Simulation summary

With r²SCAN+rVV10, we obtain for FeBaSi2O6 (space group I4/mmm, tetragonal) a formation energy per atom of -2.83 eV atom⁻¹.
With r2SCAN, we obtain for antiperovskite Ca3SbN a calculated density of 3.74 g/cm³ and a cohesive energy Ec of 4.02 eV atom⁻¹.
With HSE06, we obtain for PdCl2 (palladium(II) chloride) (space group P-3, trigonal) a calculated Eg (direct) of 1.83 eV.
With HSE06, we obtain for half-Heusler BiFeNb a calculated Eg (direct) of 2.30 eV.
With r2SCAN, we obtain for Li2MnH4 (space group Pbam) a volume of 8.6 Å^3/atom.
With PBE, we obtain for α-As2Te3 (space group C2/m) a volume of 30.9 Å^3/atom. As measured, As2Te3 (C2/m) has a volume of 28.47 Å³/atom (diffraction).
Calculations on MgLi2F4 (space group I4/mmm, tetragonal) with r2SCAN yield a shear modulus of 44 GPa and a Young's modulus (Y) of 110 GPa.
With r²SCAN+rVV10, we obtain for AgSbS2 (space group P2/c) a volume of 24.5 Å^3/atom. As measured, AgSbS2 (C2/c) has a volume of 23.17 Å³/atom (diffraction).
With r2SCAN, we obtain for Be15Ni8Hf6 (space group Fm-3m, cubic) a calculated band gap of 0.00 eV.
With r²SCAN+U, we obtain for CoNiAc2O6 (space group Fm-3m, cubic) a maximum atomic magnetic moment μ_max of 1.54 μ_B, a magnetization of 0.29 T, an absolute value of the spin polarization at EF of 100 % and an energy advantage of parallel spin alignment over the best alternative arrangement of 15 meV per magnetic atom.
With PBE, we obtain for BiCuYb (space group P63mc, hexagonal) a magnetic moment of 0.00 Bohr magnetons per atom.
Calculations on Co2CuS3 (space group Cc, monoclinic) with r2SCAN yield a formation energy per atom of -0.39 eV atom⁻¹.